When tetragonal MoIr5Si4 (space group #123) is calculated with HSE06, the DOS within ~0.2 eV of EF is 0.279 states/eV per atom.

When rhombohedral Hf5C4O (space group #166) is calculated with SOGGA, the formation energy per atom is -1.36 eV atom⁻¹.

When tetragonal C4H12Cl2CoN20 (space group #104) (pressure: 8 GPa) is calculated with PET-OMat-S (machine-learned potential), the lowest optical-branch frequency at the BZ center (negative for an imaginary mode) is 88.56 cm-1.

We ran r2SCAN on orthorhombic NiAu2 (space group #63) (remark: doubtful: two programs disagree under PBEsol) and found that its energy difference ΔE with respect to the I4/mmm ordered configuration is 35.09 meV/atom.

We ran r2SCAN+D3(BJ) on C12H4I4O2S4 (space group P-1) (at 4.5 GPa) and found that its volume is 14.1 Å3/atom. In the lab, C12H4I4O2S4 (P-1) at ambient pressure shows a volume of 17.76 Å³/atom (300 K, diffraction).

We ran SevenNet-0 (machine-learned potential) on tetragonal CeLaCd3Pb3 (space group #115) (under biaxial strain of -2.4% in the (100) plane) and found that its strain energy is 5.544 meV/atom and its mean in-plane stress (negative in compression) is -1.373 GPa.

We ran r2SCAN on monoclinic Y6CP2S3 (space group #12) (applied [100]–[010] shear of +4.5%) and found that its ⟨dNN⟩ is 2.665 angstrom, its shortest center-to-vertex distance in the S coordination polyhedron is 2.758 angstrom and its longest S–X distance (X = first-shell neighbor) is 2.985 angstrom.

When A15 Mo3Sn is calculated with v2-sregTM, the DOS within ~0.2 eV of EF is 0.576 states/eV per atom.

When SnIBr2 (space group C2/m) (-1% biaxial strain in the (001) plane) is calculated with r2SCAN+D3(BJ), the volume is 42.2 Å3/atom.

When Cu4Al (space group P213) (-2% biaxial strain in the (110) plane) is calculated with r2SCAN, the volume is 12.0 Å3/atom.

We ran r2SCAN+rVV10 on monoclinic C6H8Cl2N2Ni (space group #13) (pressure: 1.5 GPa) and found that its lowest optical-branch frequency at the BZ center (negative for an imaginary mode) is 18.91 cm-1.

We ran PBEsol on tetragonal Sr3Ga (space group #123) and found that its formation energy per atom is -0.19 eV atom⁻¹.